Q: What does DFT-PBEsol give for Cu3In3Sb2 (#25)?
A: The DOS near EF (about ±0.2 eV) is 0.396 states/eV per atom.

Task: estimate the DFT-PBE result for AsClGaLi (#24) (remark: without LO-TO splitting).
Answer: maximum zone-center phonon frequency (no LO-TO splitting) 315 cm^-1

Task: estimate the TPSS result for CCa3Te (#221) (-2.25% uniaxial strain along [001], other dimensions held).
Answer: E_strain 4.305 meV/atom and σ_uniaxial (tensile > 0) -2.418 GPa

Q: What does DFT (r2SCAN) give for ordered Sn0.5Si0.5O2 (#9) (+1.2% uniaxial strain along [010])?
A: The longest center-to-vertex distance in the Si coordination polyhedron is 1.640 Å and the mean strain normal to the load axis is 0.035 %.

Task: estimate the GW (G₀W₀@PBE) result for AsBGaP (#160).
Answer: calculated energy band gap 1.37 eV

Task: estimate the DFT-PBE result for AuGaGeSe4 (I-4) (+4.5% shear strain between [001] and [100]).
Answer: E_strain 3.856 meV/atom and shearing stress 1.064 GPa

Q: What does PBE+D3(BJ) give for ordered AlTe0.5Se0.5 (#160) (on the lattice of Ga2TeSe)?
A: The lowest zone-centre optic mode frequency (negative when imaginary) is 56.05 cm^-1.

Q: What does CHGNet 0.3.0 (machine-learned potential) give for NbAs (I41md) (-2.4% biaxial strain in the (001) plane) (remark: without LO-TO splitting)?
A: The maximum zone-center phonon frequency (no LO-TO splitting) is 185 cm^-1.
In experiments on unstrained NbAs (body-centred tetragonal, non-centrosymmetric (C4v), I41md), the highest zone-centre phonon is 275 cm⁻¹ (single crystal, 300 K, Raman spectroscopy).

Task: estimate the DFT-PBEsol result for MnFe2Ni9 (Cmmm) (-1.5% biaxial strain in the (001) plane, other dimensions held).
Answer: DOS near EF (about ±0.4 eV) 0.837 states/eV per atom, spin polarization ratio near the Fermi energy -30.54 %, maximum site-projected spin moment 3.158 μ_B and average in-plane stress (tensile positive) -7.724 GPa

Q: What does DFT-PBE give for L10 PdZn?
A: The atomic volume is 14.5 Å3/atom.
In the lab, it shows a volume of 14.06 Å³/atom (diffraction).

Task: estimate the HSE06@PBE result for ordered Mg0.5Zn0.5O (#5).
Answer: calculated Eg (direct) 3.691 eV
Measurements on Mg0.5Zn0.5O (alloy, P63mc) find a band gap of 4.5 eV (film).

Q: What does vdW-DF-cx give for F2Ge2O (#12) (-1.5% biaxial strain in the (001) plane)?
A: The atomic volume is 15.2 Å3/atom.

Task: estimate the DFT (r2SCAN) result for ZrGeSi2O8 (C2).
Answer: average distance from the Zr site to its 4 nearest neighbors 1.959 Å

Q: What does DFT-PBEsol give for Al2O6SrZr (#123)?
A: The atomic volume is 10.0 Å3/atom.

Q: What does RPBE give for ordered Sn0.5Ge0.5Te (#123) (+2% biaxial strain in the (100) plane)?
A: The E_strain is 6.164 meV/atom and the average in-plane stress (tensile positive) is 1.608 GPa.

Q: What does SevenNet-0+D3(BJ) (machine-learned potential) give for ordered In0.5Al0.5P0.5As0.5 (#156) (+1% biaxial strain in the (0001) plane)?
A: The lowest zone-centre optic mode frequency (negative when imaginary) is 64.41 cm^-1.

Task: estimate the DFT-PBE result for BaO6PbTi2 (#25) (-3% biaxial strain in the (001) plane) (remark: doubtful).
Answer: CBM effective mass 0.76 m_0

Q: What does DFT (r2SCAN) give for Co (Fm-3m) (spins alternating (111) planes)?
A: The atomic volume is 11.1 Å3/atom.
Measurements on Co (Fm-3m) find a volume of 11.17 Å³/atom (diffraction).

Q: What does HSE06@PBE give for ordered KTa0.5Nb0.5O3 (#160)?
A: The calculated Eg (direct) is 3.854 eV.

Task: estimate the DFT-PBEsol result for ordered Zn0.75Hg0.25Se (#6) (-0.5% biaxial strain in the (010) plane).
Answer: lattice parameter along the a axis 6.653 Å, lattice parameter b 4.074 Å, lattice constant c 7.023 Å, density 6.215 g/cc, average nearest-neighbor distance 2.460 Å and minimum first-shell distance around Se 2.410 Å

Q: What does PET-MAD-S 1.6 (machine-learned potential) give for AlAs3GaIn (#156)?
A: The atomic volume is 24.7 Å3/atom.

Task: estimate the WC result for Li2SrSiO4 (P3121) (+1.12% shear strain between [11-20] and [1-100]).
Answer: calculated Eg (direct) 4.972 eV

Task: estimate the DFT-PBE result for ordered Hf0.75Zr0.25O2 (#38).
Answer: calculated energy band gap 4.37 eV

Q: What does GW (G₀W₀@PBE) give for HfZrSiO6 (P3m1) (on the lattice of HfZrTiO6)?
A: The calculated energy band gap is 3.77 eV.